Simulation summary

| compound | space group | method | result | experiment |
|---|---|---|---|---|
| chromic arsenate (CrAsO4) | I4_1md | PBE0 | calculated smallest valence-to-conduction band separation at the same k-point 3.69 eV; density ρ 5.57 g/cm^3 | - |
| KScO2 | R-3m | HSE06 | calculated smallest valence-to-conduction band separation at the same k-point 5.90 eV | - |
| ThTe2I2 | C2/m | HSE06 | calculated smallest valence-to-conduction band separation at the same k-point 1.49 eV | - |
| Hf4O5S3 | R3 | HSE06 | calculated smallest valence-to-conduction band separation at the same k-point 4.64 eV | - |
| Sr2CaBN3 | P4/mmm | HSE06 | calculated smallest valence-to-conduction band separation at the same k-point 1.71 eV | - |
| NaAg5F4 | I4mm | HSE06 | calculated smallest valence-to-conduction band separation at the same k-point 3.38 eV; density ρ 5.50 g/cm^3; formation energy ΔEcp relative to the most competing phases 140 meV atom⁻¹ | - |
| lithium magnesium germanate (Li2MgGeO4) | Imma | HSE06 | calculated smallest valence-to-conduction band separation at the same k-point 5.37 eV | Li2MgGeO4 (orthorhombic Pmn2_1, Pmn21): band gap = 5.47 eV (powder, 300 K, diffuse reflectance spectroscopy) |
| hexagonal antiperovskite Ba3BiN | - | HSE06 | calculated smallest valence-to-conduction band separation at the same k-point 1.41 eV | - |
| NaCl-type cadmium monosulfide | - | HSE06 | calculated smallest valence-to-conduction band separation at the same k-point 2.77 eV | CdS (wurtzite, P63mc): band gap = 2.42 eV (at Γ) |
| inverse spinel magnesium thioindate | Imma | HSE06 | calculated smallest valence-to-conduction band separation at the same k-point 2.04 eV | - |
| caesium silver bismuth iodide (Cs2AgBiI6) | I4/m | HSE06 | calculated smallest valence-to-conduction band separation at the same k-point 2.61 eV | - |
| BiF3 | Ama2 | PBEsol | calculated smallest valence-to-conduction band separation at the same k-point 5.18 eV | - |